Ga₄Co₃Mn [P4/mmm, #123] was studied in r2SCAN meta-GGA, where its formation energy equals -0.2 eV/atom.
CoRu5 [P-6m2] was studied in r2SCAN meta-GGA, where its formation energy equals 0.1 eV/atom.
Within r2SCAN meta-GGA, TaIrSi [Pnma] is found to have a formation energy of -0.9 eV/atom.
TaMnBaO₅ [Pnma, #62] was studied in r²SCAN+U, where its formation energy equals -2.9 eV/atom.
Y2BiSe [P63/mmc] was studied in r2SCAN meta-GGA, where its formation energy equals -1.5 eV/atom.
Os₃Fe₆ScY₂B₆ [R3̄m, #166] was studied in r2SCAN meta-GGA, where its formation energy equals -0.3 eV/atom.
Within r²SCAN+rVV10, IrSF [Pmn21] is found to have a formation energy of -0.9 eV/atom.
Cr5Al2Si [I4/mcm] was studied in r2SCAN meta-GGA, where its formation energy equals -0.1 eV/atom.
As measured, Pb2O3 (P21/c) has a formation enthalpy of -491.7 kJ/mol (298 K). Within r²SCAN+rVV10, lead sesquioxide [P2₁/c, #14] is found to have a formation energy of -1.2 eV/atom.
Within r²SCAN+rVV10, MoGe [P4/nmm, #129] (nonmagnetic calculation) is found to have a formation energy of -0.1 eV/atom.
Within r2SCAN meta-GGA, LiLa3HfTiO9 [Pc] is found to have a formation energy of -3.6 eV/atom.
Within DFT (PBEsol), V₂FeN₃ [P6̄m2, #187] is found to have a formation energy of -0.9 eV/atom.
K2LiSb3O9 [Pn-3] was studied in r2SCAN meta-GGA, where its formation energy equals -1.8 eV/atom.
Within r2SCAN meta-GGA, cubic perovskite CrBaO₃ is found to have a formation energy of -2.6 eV/atom.
MoNaO₂ [R3̄m, #166] was studied in r2SCAN meta-GGA, where its formation energy equals -1.8 eV/atom.
Measurements on ZrTiO4 (orthorhombic alpha-PbO2 type, disordered, Pbcn) find a formation enthalpy of -2015 kJ/mol (powder, 298 K, oxide-melt solution calorimetry with tabulated oxide enthalpies). ZrTiO4 [Cmcm] was studied in r2SCAN meta-GGA, where its formation energy equals -3.4 eV/atom.
Within r2SCAN meta-GGA, GaAuSiO₅ [C2/m, #12] is found to have a formation energy of -1.8 eV/atom.
Experiment gives B2O3 (phase not stated) a formation enthalpy of -1272.8 kJ/mol (298 K). boron oxide [Cmcm, #63] (nonmagnetic calculation) was studied in r²SCAN+rVV10, where its formation energy equals -2.5 eV/atom.
Within r²SCAN+rVV10, Bi₂Sn [R3̄m, #166] is found to have a formation energy of 0.0 eV/atom.
Within r2SCAN meta-GGA, BaPdSc2O6 [Pnma] is found to have a formation energy of -2.7 eV/atom.
CoMnLu [Imma, #74] was studied in r2SCAN meta-GGA, where its formation energy equals -0.1 eV/atom.
Within r2SCAN meta-GGA, IrZr₄Si₄ [C2/m, #12] is found to have a formation energy of -1.0 eV/atom.
Li3MnAl3O7 [P21] was studied in r²SCAN+U, where its formation energy equals -2.9 eV/atom.
Zn₄P₂S [P4₂/nmc, #137] was studied in r²SCAN+rVV10, where its formation energy equals -0.4 eV/atom.
RuMn₃Lu₂ [P6₃/mmc, #194] was studied in r2SCAN meta-GGA, where its formation energy equals -0.3 eV/atom.
SnGa₂Fe [C222₁, #20] was studied in r2SCAN meta-GGA, where its formation energy equals 0.1 eV/atom.
CrMgCuTe₃ [P3m1, #156] was studied in r²SCAN+rVV10, where its formation energy equals -0.5 eV/atom.
Within r2SCAN meta-GGA, NbCo₂Si [I4/mmm, #139] is found to have a formation energy of -0.3 eV/atom.
In₃YN₄ [Cmc2₁, #36] was studied in r2SCAN meta-GGA, where its formation energy equals -0.5 eV/atom.
Within r2SCAN meta-GGA, Cs₂TeI₄Cl₂ [C2/m, #12] is found to have a formation energy of -1.1 eV/atom.
CdCaSe₂ [R3̄m, #166] was studied in r2SCAN meta-GGA, where its formation energy equals -1.5 eV/atom.
Within r²SCAN+rVV10, CuTi2SbO6 [Amm2] is found to have a formation energy of -2.3 eV/atom.